When Ga1 Hg3 Sr1 (#107) (uniaxial [100] strain of +1.5%, laterally clamped) is calculated with GGA-PBEsol, the lowest optical phonon at the zone centre (negative if imaginary) is 22.65 cm⁻¹. When CaHe2HfF6 (Fm-3m) is calculated with DD-RSH-CAM, the calculated band gap is 15.43 eV. We ran WC on zinc-blende MgS (remark: without LO-TO splitting) and found that its highest zone-center phonon is 340 cm-1. Measurements on MgS (Fm-3m) find a highest zone-centre phonon of 240 cm⁻¹ (infrared spectroscopy). We ran HSEsol on In6 Lu1 O2 Sc1 (#225) and found that its calculated band gap is 0.00 eV. When VRh (Cmmm) (+1.5% biaxial strain in the (100) plane) is calculated with SevenNet-0 (machine-learned potential), the lowest optical phonon at the zone centre (negative if imaginary) is 76.77 cm⁻¹. We ran optB88-vdW on Ti (P6/mmm) (+0.75% uniaxial strain along [0001]) and found that its density of states within about 0.2 eV of the Fermi level is 1.067 states/eV per atom, its mean Fermi velocity is 2.258 10⁵ m/s, its energy relative to the unstrained cell is 0.603 meV/atom and its uniaxial stress, positive in tension is 1.625 GPa. When Cs2HgPbS4 (C2) is calculated with PET-OMat-S (machine-learned potential), the shear modulus (Hill average) is 6.11 GPa, the Young's modulus (Hill average) is 16.44 GPa, the Poisson's ratio (Hill average) is 0.347, the longitudinal speed of sound in a polycrystal is 2.342 km/s, the transverse speed of sound in a polycrystal is 1.135 km/s and the elastic Debye temperature is 116.0 K. When Ag4 Sc1 Y1 (#12) (+1.5% (010) biaxial strain) is calculated with GGA-PBEsol, the density of states within about 0.2 eV of the Fermi level is 0.415 states/eV per atom, the energy relative to the unstrained cell is 2.954 meV/atom and the mean in-plane stress, positive in tension is 1.651 GPa. We ran HSE06+BSE on SrO2 (Cmcm) (-3% uniaxial strain along [100], other dimensions held) and found that its binding energy of the lowest direct exciton is 2.515 eV. We ran vdW-DF3-opt2 on In1 P1 S3 (#71) and found that its formation energy is -0.37 eV/atom. We ran WC on N2 Sc3 Sn2 Ti1 (#156) and found that its density of states within about 0.2 eV of the Fermi level is 0.403 states/eV per atom. When Cl2 Li1 Tl1 (#63) (+1.5% (010) biaxial strain) is calculated with r²SCAN, the longest distance from Tl to its first shell of neighbours is 3.271 Å and the strain normal to the (010) plane is -1.606 %. We ran PET-OMAD-S (machine-learned potential) on B1 Cu2 Se4 Tl1 (#82) and found that its bulk modulus is 70 GPa. We ran r²SCAN on Cd1 Cl6 Rb2 Sr1 (#225) (in the Cs2SrCdCl6 lattice) and found that its lowest optical phonon at the zone centre (negative if imaginary) is -52.73 cm⁻¹, its mean electronic relative permittivity is 2.586, its long-wavelength refractive index (mean over directions) is 1.608 and its birefringence (extraordinary less ordinary index) is 0.000. When NaCuHgHfSSe3 (P1) is calculated with SevenNet-0 (machine-learned potential) (remark: without LO-TO splitting), the highest zone-center phonon is 332 cm-1. When Cd1 Cs1 La1 Te3 (#63) is calculated with r2SCAN-L (remark: doubtful: it includes the strain energy of another functional's geometry), the formation energy is -1.34 eV/atom. We ran optB88-vdW on Li2SnF6 (P-31m) and found that its calculated band gap is 4.97 eV. We ran mBEEF on SnSi5 (P3m1) (+1.5% biaxial strain in the (0001) plane) and found that its calculated smallest direct gap is 0.752 eV. We ran GW (G0W0@PBEsol) on Br1 Cl1 I1 Li3 (#9) and found that its calculated band gap is 6.47 eV. When As3 Hf2 Sn1 (#115) is calculated with SevenNet-0 (machine-learned potential), the lowest optical phonon at the zone centre (negative if imaginary) is 27.87 cm⁻¹. When beta-MoB (Cmcm) (+1.2% biaxial strain in the (100) plane) is calculated with GGA-PBEsol, the volume is 10.3 Å³/atom. Experiment gives unstrained MoB (I41/amd) a volume of 10.23 Å³/atom (diffraction). When In2AlBN4 (I-4) is calculated with PBEsol on HSE06 bands + spin-orbit coupling, the electron mobility at 300 K (mean over directions) is 575.2 cm²/(V s), the electron mobility at 300 K (in the basal plane) is 626.4 cm²/(V s), the electron mobility at 300 K (along c) is 472.9 cm²/(V s), the electron mobility at 300 K (along the stress) is 626.4 cm²/(V s), the electron mobility at 300 K (across the stress, on average) is 549.7 cm²/(V s) and the hole mobility at 300 K (mean over directions) is 41.10 cm²/(V s). We ran GGA-PBEsol on half-Heusler ScRhTe (+2.25% (001) biaxial strain) and found that its energy relative to the unstrained cell is 11.98 meV/atom and its mean in-plane stress, positive in tension is 4.064 GPa. We ran PBEsol+D3 on Al2PSb (P-4m2) (+2% biaxial strain in the (110) plane) and found that its calculated band gap is 0.48 eV. We ran LDA on Mn2 Pb1 (#194) (remark: doubtful: it includes the strain energy of another functional's geometry) and found that its formation energy is 0.73 eV/atom. When AgTlTe (Pnma) is calculated with PET-OMAD-S (machine-learned potential) (remark: without LO-TO splitting), the highest zone-center phonon is 145 cm-1. We ran revTPSS on Pt3 W1 (#221) and found that its calculated band gap is 0.00 eV. We ran HSE on ordered InAs0.8Sb0.2 (#160) (+0.75% [11-20] uniaxial strain) and found that its calculated band gap is 0.00 eV. When Hf2 N1 Sn1 (#160) is calculated with OFR2, the formation energy is -1.16 eV/atom. When Ag1 In1 Se4 Si1 (#82) is calculated with HSE, the volume is 26.3 Å³/atom. We ran r²SCAN on As7 B1 Ga5 In1 (#160) (+1.5% [0001] uniaxial strain) and found that its energy relative to the unstrained cell is 2.302 meV/atom and its uniaxial stress, positive in tension is 2.212 GPa. When Co8 Mo1 (#139) is calculated with GGA-PBEsol, the transverse speed of sound in a polycrystal is 3.543 km/s and the elastic Debye temperature is 533.3 K.